DFT results

Formula & Space group & Case & Theory & Remark & Result & experiment \\
\hline
SnNi₂SeS₂ & No. 12 & - & SevenNet-l3i5 (machine-learned potential) & - & formation energy per atom -0.35 eV/atom & - \\
L12 CoPt₃ & - & Rh substituting for Co, substituted fraction x = 1/8 & r²SCAN & doubtful & energy of substitution 0.46 eV & - \\
RbAg₃Se₂ & No. 12 & - & PET-OMat-S (machine-learned potential) & - & formation energy per atom -0.43 eV/atom & - \\
Sr2Ir3O8 & C2/m & - & vdW-DF-cx & - & density of states within about 0.4 eV of the Fermi energy 0.503 states/eV per atom; maximum site-projected spin moment 0.000 μ_B & - \\
Cr3Si-type Ti₃Pt & - & Re substituting for Ti, substituted fraction x = 1/24 & mBEEF & doubtful: it includes the strain energy of another functional's geometry & energy of substitution -0.16 eV & - \\
Ba₂ThCu₂S₅ & No. 12 & - & DSH & - & theoretical largest eigenvalue gap in the neighborhood of the Fermi level 2.180 eV; theoretical HOMO-LUMO gap 2.180 eV & band gap 1.86 eV (single crystal, single-crystal optical measurement) \\
MgCdSeTe & No. 9 & - & TM & - & theoretical minimum direct energy gap 1.656 eV & - \\
IrCo₄Pt & No. 164 & (112̄0) facet, 7.8 Å thin film & r²SCAN & - & WF 4.64 eV & - \\